HISS run on (110) cesium sodium iron chloride double perovskite surface (Fm-3m), 14.5 Å thick film finished: calculated Eg = 3.6 eV; vs experimental value: bulk Cs2NaFeCl6 (cubic ordered double perovskite, Fm-3m): band gap 2.48 eV (single crystal, 90 K, optical absorption)
r2SCAN+SOC run on (100) Pt2ZrSi2 surface (P4/nmm), 5.8 Å thick film finished: calculated Eg = 0.0 eV
AM05 run on FeRuTi6, (100)-oriented slab, thickness ≈ 11 Å, indexed as {110} in the underlying tetragonal cell, Co substituted for the outermost Fe finished: workfunction = 3.5 eV
SevenNet-l3i5 (machine-learned potential) run on (100) K3H2F surface (Immm), 9.7 Å thick film finished: specific surface energy = 0.4 J/m²
DFT-PBEsol run on SnAl2Te (I-42d) finished: atomic volume = 30 Å³ per atom
DFT-r2SCAN run on GaPd14Mn (P4/mmm), neutral palladium vacancy (V_Pd) (site 4 of 5), 32 atoms per supercell finished: DOS within ~0.4 eV of EF = 1.038 states/eV per atom, spin polarization P close to the Fermi level = -7.70 %, largest single-site spin moment (m_max) = 4.278 μ_B
r2SCAN+rVV10 run on NbIrCo4 (F-43m) finished: DOS within ~0.4 eV of EF = 0.959 states/eV per atom, spin polarization P close to the Fermi level = -59.69 %, largest single-site spin moment (m_max) = 1.943 μ_B
AM05 run on VCaRbCl6 (P312), neutral calcium self-interstitial (Ca_i), 27-site supercell, all Δμ = 0 relative to the elemental phases (remark: doubtful: it includes the strain energy of another functional's geometry) finished: formation enthalpy = -4.0 eV
DFT-PBEsol run on BiInS2 (P21/m) finished: DOS within ~0.2 eV of EF = 0.148 states/eV per atom
DFT-r2SCAN run on Sc3YMg3, (0001)-oriented slab, ~13 Å thick, indexed on the ordered crystal's axes, outermost Mg replaced by Zn finished: calculated Eg = 0.0 eV
r2SCAN+D3(BJ) run on HgCuAgSiS4 (I-4), selenium substitutional on sulfur (Se_S), 1/16 substitution finished: calculated largest eigenvalue gap in the neighborhood of the Fermi level = 0.564 eV, calculated occupied-unoccupied gap = 0.564 eV
DFT-HSE06 run on (100) Ga7Cu2Sr3 surface (C2/m), 9.1 Å thick film (remark: doubtful: it includes the strain energy of another functional's geometry) finished: specific surface energy = 0.7 J/m²
rVV10 run on NiNb2S4TeSe (P-1) finished: atomic volume = 21 Å³ per atom
HSE12 run on (001) TaGe surface (P213), 12.7 Å thick film finished: workfunction = 4.2 eV
DFT-PBEsol run on HfTiMo2N4 (C2/m) finished: lowest zone-center optical phonon frequency (negative if imaginary) = 120.0 cm⁻¹
DFT-r2SCAN run on (110) GaFe2Mn surface (Fm-3m), 7.9 Å thick film (remark: not the ground state) finished: DOS within ~0.2 eV of EF = 0.777 states/eV per atom, spin polarization P close to the Fermi level = -33.36 %, largest single-site spin moment (m_max) = 3.173 μ_B
BLYP run on Al9Cu4Ni2 (P-3m1), neutral aluminum on the copper site (Al_Cu) (next to 8 Al and 3 Cu), 45-site supercell, all Δμ = 0 relative to the elemental phases (remark: doubtful: it includes the strain energy of another functional's geometry) finished: formation enthalpy = 2.3 eV
SevenNet-0 (machine-learned potential) run on Co2ZnAl3 (P4/mmm) (remark: doubtful: it relaxed to a cell whose proportions differ from the given one's by over 8%) finished: atomic volume = 13 Å³ per atom
PBEsol+D3(BJ) run on GaIn2P2As (P-3m1), tin substitutional on arsenic (Sn_As), 1/4 substitution finished: DOS within ~0.4 eV of EF = 0.423 states/eV per atom
DFT-r2SCAN run on Sr5Ge3 (I4/mcm), antimony substitutional on germanium (Sb_Ge) (9-fold site), 1/12 substitution finished: cell parameter a = 8.183 angstrom, lattice constant c = 15.86 angstrom, mean dopant–nearest-neighbour distance = 2.723 angstrom, relative variation of the volume per atom = 1.023 %
HISS run on FeLaSi3 (I4mm), neutral iron vacancy (V_Fe), 25 atoms per supercell finished: DOS within ~0.4 eV of EF = 0.275 states/eV per atom
DFT-r2SCAN run on Ni4MnSc (F-43m), lithium substitutional on nickel (Li_Ni), 1/16 substitution finished: ΔE_sub = 0.9 eV
N12 run on Al2Ga4N3P3 (R3), arsenic substitutional on nitrogen (As_N), 1/6 substitution finished: ΔE_sub = -0.2 eV
PET-OMat-S (machine-learned potential) run on TaPd (P4/nmm), W substituting for Ta, 1 in 16 finished: ΔE_sub = 1.0 eV
DFT-PBEsol run on (11-20) Al3Cu2Ta3 surface (P3m1), 6.5 Å thick film finished: DOS within ~0.2 eV of EF = 0.652 states/eV per atom
MS1 run on (100) MoSc2Si2 surface (P4/mbm), 6.7 Å thick film finished: DOS within ~0.2 eV of EF = 0.917 states/eV per atom
r2SCAN-L run on TiMoSiC3 (P3m1), neutral C-on-Mo antisite (site 1 of 2), 48-atom cell finished: DOS within ~0.4 eV of EF = 0.226 states/eV per atom
DFT-r2SCAN run on Pd2Cu4Ag (Cm) finished: DOS within ~0.4 eV of EF = 0.293 states/eV per atom, enthalpy of mixing ΔH_mix from the C2/m end members Pd2Ag5 and Pd2Cu5 = 44.38 meV per atom
DFT-r2SCAN run on ZnAg4 (C2/m) finished: cell parameter a = 4.852 angstrom, lattice constant b = 14.70 angstrom, lattice constant c = 2.912 angstrom
DFT-PBEsol run on LuAlNb2O8 (P1), Ta substituting for Nb (6-fold site), 1 in 6 (remark: doubtful: it relaxed to a cell whose proportions differ from the given one's by over 8%) finished: ΔE_sub = -0.6 eV
DFT-r2SCAN run on GaMg2Ge (P21/m), neutral germanium vacancy (V_Ge), 32-site supercell, all Δμ = 0 relative to the elemental phases finished: formation enthalpy = 1.2 eV
DFT-PBEsol run on CuGa2AsSe2 (Cmc21), (110) surface, 11.9 Å film finished: specific surface energy = 0.4 J/m²